wurtzite InAs [P63mc], (11-20) surface, 6.4 Å film; HSEsol; computed smallest direct gap 1.760 eV; vs lab value: InAs (wurtzite, P63mc): band gap = 0.48 eV (nanostructure, 10 K, polarized photocurrent spectroscopy)
Ge3O8Si [No. 12]; MACE-MPA-0+D3(BJ) (machine-learned potential); formation energy -2.1 eV per atom
Al4Li9(100) slab [No. 2], d_slab = 13.0 Å; DFT-PBE; work function 3.7 eV
NbN [I41md], Ge substituting for N, 5.56% Ge; AM05; computed gap between filled and empty levels 0.000 eV
GeC5Si2 [Cm]; DFT-PBE; volume 10 Å³ per atom
orthorhombic GeS [Pnma], sheet, 1 layer; DFT (LDA) (remark: doubtful); hole mass (harmonic mean over directions) 0.735 m_e
In2NP [P3m1]; PET-OMat-S (machine-learned potential); volume 21 Å³ per atom
CdS [No. 119], Mn_Cd defect, 12.5% Mn doping, +2% biaxial strain in the (001) plane; PBEsol+U; net spin moment of the cell 5 μB; largest spin moment on one atom 4.538 μB
RhRu3 [No. 44]; PBE+SOC; density of states within about 0.4 eV of the Fermi level 0.992 states/eV per atom
ITe, Se_I defect (2-fold site) in a sheet, on 1 of 16 sublattice sites; PBEsol+D3 (remark: doubtful: it includes the strain energy of another functional's geometry); substitution energy 1.2 eV
C3Hf2Ti [No. 10], Mo_Ti defect, on 1 of 4 sublattice sites; DFT-PBEsol; substitution energy 1.4 eV
In4SSe3 [No. 156]; HSE03; computed widest gap near the Fermi level 0.978 eV; computed gap between filled and empty levels 0.978 eV
CGe2Si4Sn [No. 6]; DFT-PBEsol (remark: doubtful: the cell and its end members may not have kept one structure); energy of mixing from Si4Ge3Sn and Si4C3Sn in the Pm structure 24.61 meV/atom
GeMg4O8Si [No. 156]; MACE-MPA-0 (machine-learned potential); elastic constant C44 65.26 GPa; Poisson's ratio (Hill average) 0.273
Hf2N3Nb(001) slab [No. 71], d_slab = 9.5 Å; SevenNet-l3i5 (machine-learned potential); surface energy 2.2 J/m²
CdGa2O6Sn [No. 164], neutral v_Ga defect, 30-atom host supercell; DFT-PBEsol; mean outward shift of the defect site's first shell of neighbours 0.237 Å; largest shift of a host atom 0.954 Å
CNb2P MAX phase(11-20) slab, d_slab = 4.9 Å; DFT-r2SCAN; density of states within about 0.2 eV of the Fermi level 0.484 states/eV per atom
AsNbO10SbTa [No. 38]; DFT-PBEsol (remark: doubtful); hole mass (harmonic mean over directions) 3.431 m_e
Al3As3GaP [No. 160], Si_Ga defect, on 1 of 4 sublattice sites; DFT-PBE (remark: doubtful: the moment doesn't fit the electron count, so bands are partly filled on this k-mesh); net spin moment of the cell 0.552 μB; largest spin moment on one atom 0.045 μB
BeCaPb2Ti(100) slab [No. 129], d_slab = 6.7 Å; DFT-PBE; density of states within about 0.2 eV of the Fermi level 0.556 states/eV per atom; spin polarisation near the Fermi level -13.84 %; largest spin moment on one atom 0.515 μB
SnSiO4 [Pmn21], (100) surface, 4.5 Å film; rigid-ion Morse (force field); surface energy 2.1 J/m²
BeCuIrLi [No. 216], neutral Be_Ir defect, supercell size: 32 atoms, reference: pure elements; DFT-r2SCAN; formation energy 1.2 eV
hexagonal GeO2, Al_Ge defect, with 16.7% aluminum; DFT-PBEsol; lattice constant a 5.006 Å; lattice constant c 5.716 Å; mean distance from the doped site to its 4 nearest neighbours 1.765 Å; change in volume per atom 1.536 %
InScTe3 [No. 8], isolated sheet, 1 layer thick; PBE+D3(BJ) (remark: doubtful); ionization energy 4.9 eV